When NbScO₄ (No. 109) is calculated with r2SCAN with the gap of HSE06, with independent particles, the film's extinction coefficient k at 365 nm is 0.00 and the film's refractive index n at 365 nm is 2.43.

We ran the Boltzmann equation for a metal (r2SCAN, scaled by Ziman's formula, with PBEsol's spin-orbit correction) on TaSiAs (No. 129) (spin-orbit: if heavy) and found that its phonon-limited resistivity at 77 K by Ziman's formula in r2SCAN, with any correction for spin-orbit coupling is 8.28 μΩ cm.

We ran GGA-PBEsol on Zr2Nb2Zn (I4/mmm) and found that its formation energy is -0.12 eV/atom.

When Ga₂PTe (No. 164) is calculated with r²SCAN, the bulk modulus is 27 GPa.

When Ga₄In₂O₉ (No. 165) is calculated with HISS, the calculated band gap by HISS is 4.78 eV and the calculated excess of the least direct gap over the band gap by HISS is 0.07 eV.

When LaCu2P2 (I4/mmm) is calculated with r²SCAN, the volume is 17.1 Å³/atom.

When Ir₂CdSe₄ (No. 227) is calculated with r²SCAN, the Young's modulus is 99 GPa.

We ran r2SCAN+rVV10 on SnIn₃Pt₃NiTi₄Li₃ (No. 8) and found that its calculated band gap is 0.78 eV.

When Rb2In2Sb2I (I4/mmm) is calculated with GGA-PBEsol, the net magnetic moment is 0.00 μB/atom.

We ran GGA-PBEsol on Y₄Ba₃O₉ (No. 146) and found that its density is 5.68 g/cm³ and its energy above competing phases is 11 meV/atom.

When HgGe₂₂P₆H₆ (No. 148) is calculated with r²SCAN, the volume is 24.1 Å³/atom.

When CsGeSe₂ (No. 12) is calculated with r2SCAN+rVV10, the formation energy is -0.84 eV/atom.

In the lab, InCuS2 (I-42d) shows a formation enthalpy of -221.7 kJ/mol. When CuAu-ordered InCuS₂ is calculated with HSE06, the formation energy is -0.64 eV/atom.

When GaCdAsS (No. 31) (wavelength: 530, thickness: 600, diameter: 10, bias: 0.5, gap: HSE06, bands: semilocal) is calculated with AMSET (on r2SCAN's bands), the mobility of electrons in the photodiode is 1123.1 cm²/(V s) and the mobility of holes in the photodiode is 208.8 cm²/(V s).

When GaAg₂BSe₄ (No. 82) is calculated with Meep, on r2SCAN with the gap of HSE06, the wire-grid extinction ratio at 248 nm is 42.1 dB and the wire-grid transmittance at 248 nm is 40 %.

We ran r²SCAN on PdCoH₂ (No. 12) and found that its largest atomic moment is 1.43 μB, its magnetisation is 0.00 T, its size of the spin polarisation at Fermi level is 0.00 % and its lead of parallel spins over the best other order is -50 meV per magnetic atom.

When VTa₂Si₆ (No. 21) is calculated with revTPSS, the net magnetic moment is 0.00 μB/atom.

We ran r2SCAN+rVV10 on W₇Se₆S₈ (No. 190) and found that its shear modulus is 24 GPa and its Young's modulus is 62 GPa.

When ordered Hf₀.₅Zr₂.₅N₂ (No. 12) is calculated with Ziman's formula (on r2SCAN's electron-phonon coupling, with PBEsol's spin-orbit correction), the rise of the phonon-limited resistivity with temperature at 300 K in r2SCAN, with any correction for spin-orbit coupling is 0.408 % per K.

We ran r²SCAN on BiSnYLi (No. 129) and found that its bulk modulus is 44 GPa.

When VPtB₅P₆O₂₆ (No. 3) (temperature: 700, phases: crystal) is calculated with r²SCAN, the volume of the crystal at 700 K, by ab initio dynamics is 11.75 Å³ per atom.

When Sc₂Cu₃YS₆ (No. 157) is calculated with an optimally tuned hybrid (PBE-based), the tuned share of exact exchange at short range is 31.0 % and the spread of the Wannier function that it's tuned on is 2.28 Å².

We ran r2SCAN+rVV10 on BaB3N3F2 (P321) and found that its density is 3.57 g/cm³, its energy above competing phases is 84 meV/atom and its cohesive energy is 6.38 eV/atom.

When BaPbFeNbO6 (Aem2) is calculated with a switching path (energies and Berry phases in r2SCAN+U), the ideal switching field is 2.0 MV/cm.

As measured, RbCuTeS3 (P21/c) has a band gap of 1.95 eV. When RbCuTeS3 (P21/c) is calculated with r2SCAN+rVV10, the calculated band gap is 1.17 eV.

When Pt₁₀Bi₇O₂₄ (No. 1) is calculated with a learned potential, on a structure that the potential relaxed and DFT didn't, the volume by a learned potential, on a structure that it relaxed and DFT didn't is 12.81 Å³ per atom, the formation energy by a learned potential, on a structure that it relaxed and DFT didn't is -0.794 eV per atom and the energy above rivals by a learned potential, on a structure that it relaxed and DFT didn't is 59 meV per atom.

We ran r²SCAN on anti-bixbyite Ca₃N₂ and found that its net magnetic moment is 0.00 μB/atom.

When InScNd₂O₆(112̄0) (No. 157) is calculated with r2SCAN+rVV10, the surface energy is 1.12 J/m2.

When WNa₄O₅ (No. 2) is calculated with r²SCAN, the volume is 12.4 Å³/atom.

When HfPbCl₆ (No. 84) is calculated with r2SCAN+rVV10, the formation energy is -1.91 eV/atom.

We ran r2SCAN+U on VMg₃O₄ (No. 221) (temperature: 300, grain: 20) and found that its share of the heat-carrying phonons' scattering that is by four-phonon collisions at 300 K by the Boltzmann equation in r2SCAN+U is 8.4 % and its free path beyond which half of the heat is carried at 300 K by the Boltzmann equation in r2SCAN+U is 83.1 nm.

We ran r²SCAN on In₆Au₃Cs (No. 164) and found that its formation energy is -0.31 eV/atom.